DFT results

At the DFT (PBE) level, a sheet of SnZrSe2Te2 (+2.4% biaxial strain in its plane) shows a mean NN distance of 2.808 Å, a distance between the outermost atomic planes of 3.675 Å, a shortest Te nearest-neighbour distance of 2.931 Å and a largest Te–ligand distance in the first coordination shell of 3.052 Å. At the DFT (r2SCAN) level, ZrCo2 (space group Fd-3m) (remark: doubtful: it includes the strain energy of another functional's geometry) shows a formation energy per atom of -0.16 eV atom⁻¹. Measurements on it find a formation enthalpy of -107 kJ/mol, or -0.371 eV/atom (298 K, direct synthesis calorimetry). At the WC level, MgGa2Sb2 (space group R-3m) shows a lowest optical-branch frequency at the BZ center (negative for an imaginary mode) of 53.51 cm⁻¹. At the DFT-LDA level, gallium aluminum antimonide (GaAlSb2) (space group Cm, monoclinic) (-1.6% uniaxial strain along [001]) (remark: doubtful: the gap is so narrow that the bands may be inverted) shows a CBM effective mass of 0.08 mₑ. According to DFT (PBEsol), HgGa5 intermetallic (space group P-6m2, hexagonal) has a V/N of 18.9 Å^3/atom. According to DFT-LDA, Cs2Ge2Cl3Br3 (space group Cm, monoclinic) has a lowest optical-branch frequency at the BZ center (negative for an imaginary mode) of 35.68 cm⁻¹. According to DFT (PBE), HgZnSiS4 (space group I-4, tetragonal) has a CBM effective mass of 0.23 mₑ. At the DFT-LDA level, barium strontium zirconium oxide (BaSrZr2O6) (space group P4/mmm, tetragonal) (-4.5% biaxial strain in the (001) plane) shows a strain perpendicular to the (001) plane of 2.415 %. According to DFT-LDA, zirconium oxide (ZrO2) (space group Fm-3m, cubic) has a VRH Poisson's ratio of 0.307, an aggregate compressional wave velocity V_P of 8.129 km/s, a transverse elastic wave velocity in the polycrystal of 4.293 km/s and a θ_D from elastic constants of 653.3 K. Experimentally, it has a Poisson's ratio of 0.31 (cubic, 298 K). Experimentally, ZrO2 (phase not stated) has a longitudinal speed of sound of 7020 m/s (ceramic, sample density 5.70 g/cm3) and a transverse speed of sound of 3660 m/s (ceramic, sample density 5.70 g/cm3). At the DFT (PBE) level, InAl2PAs2 (space group Imm2, orthorhombic) (+2.4% biaxial strain in the (010) plane) shows a largest P–ligand distance in the first coordination shell of 2.612 Å and a strain perpendicular to the (010) plane of -1.304 %. At the DFT (PBE) level, Ni2SiAl (space group P4/mmm, tetragonal) (on the lattice of Ni2GaAl) shows a density of states within about 0.2 eV of the Fermi energy of 0.292 states/eV per atom, a mean Fermi speed of 7.677 10⁵ m/s and a maximum site-projected spin moment of 0.000 μ_B. According to DFT (PBE), Ga2NAs (space group P3m1) (+4.5% shear strain between [11-20] and [1-100]) (remark: doubtful) has a strain energy per atom of 3.507 meV per atom.